First-principles data

EAM (force field) gives TiNi4Cu3 (I4/mmm, No. 139) (remark: without LO-TO splitting) a maximum zone-center phonon frequency (no LO-TO splitting) of 330 cm^-1.

DFT-PBEsol gives Pd2Ni3GeSi3 (Amm2, No. 38) (remark: without LO-TO splitting) a maximum zone-center phonon frequency (no LO-TO splitting) of 369 cm^-1.

DFT-PBEsol gives In3P2Sb (Cmc21, No. 36) (remark: without LO-TO splitting) a maximum zone-center phonon frequency (no LO-TO splitting) of 320 cm^-1. Experiment gives In3P2Sb (alloy, F-43m) a highest zone-centre phonon of 295 cm⁻¹ (film, room-temperature Raman scattering).

DFT (LDA) predicts that ZrTiSe2Te2 (P2/m, No. 10) (remark: without LO-TO splitting) has a maximum zone-center phonon frequency (no LO-TO splitting) of 268 cm^-1.